Compound & Symmetry & System & Method & Remark & Result & expt. \\
\hline
K2LiGaAs2 & Cmce & - & r²SCAN+rVV10 & - & total magnetic moment per atom 0.00 Bohr magnetons per atom & - \\
YTiSi & P4/nmm & - & r²SCAN+rVV10 & - & density ρ 4.45 g/cm³; signed distance to the hull of all other phases (positive above) -34 meV/atom; E_coh 5.45 eV atom⁻¹; density of states at the Fermi level 0.40 per eV per atom & - \\
orthorhombic Ti4BN2 & Cmcm, orthorhombic & temperature: 1600 & PET-MAD & - & maximum minus minimum axial CTE (300–1600 K, uMLIP MD) 2.7 ×10⁻⁶ K⁻¹ & - \\
trigonal PbTe2 & P-3m1, trigonal & - & HSE06 & - & calculated bandgap 0.00 eV & - \\
CuAu-ordered Ga0.5Al0.5As(100) surface & - & - & r²SCAN+rVV10 & - & ionization potential (semilocal DFT) 5.38 eV; semilocal electron affinity χ = E_vac − E_C 3.90 eV & - \\
rhombohedral Bi2SnTe4 & R-3m, rhombohedral & - & r²SCAN+rVV10 & - & bulk modulus B_0 34 GPa & bulk modulus = 35 GPa (synchrotron powder XRD in a diamond anvil cell) \\
triclinic Ag24ReP23S24 & P1, triclinic & - & r²SCANh & - & total magnetic moment per atom 0.00 Bohr magnetons per atom & - \\
rhombohedral NaYSe2(10-14) surface & R-3m, rhombohedral & - & r²SCAN+rVV10 & - & γ_surf 0.55 J/m² & - \\
cubic Mn3Co4Al & Im-3m, cubic & - & r2SCAN & - & bulk modulus B_0 202 GPa & - \\
LaNi3In6 & Pmmn & - & r2SCAN & - & calculated bandgap 0.00 eV & - \\
orthorhombic Pd2S3 & Pmmn, orthorhombic & - & HSE06 & - & calculated bandgap 1.05 eV & - \\
tetragonal In2BiSb(110) surface & I-42d, tetragonal & - & r²SCAN+rVV10 & - & γ_surf 0.48 J/m² & - \\
Ag7PbCd4Ge4S16 & P1 & - & r²SCANh & - & ΔE_f -0.44 eV atom⁻¹ & - \\
tetragonal WAl(001) surface & P4/nmm, tetragonal & slab: large & RPBE & - & RPBE adsorption energy of H 0.13 eV; ΔE_ads(OH) at the RPBE level -0.764 eV; RPBE-calculated ΔE_ads(H) − ΔE_ads(OH) 0.90 eV & - \\
tetragonal Ca4As2Te & I-42d, tetragonal & - & r²SCAN+rVV10 & no self-trapped carrier was found & self-trapping energy of the hole polaron 0.00 eV & - \\
trigonal BiCo2O6 & P-31m, trigonal & - & PBEsol & - & ΔE_f -1.06 eV atom⁻¹ & - \\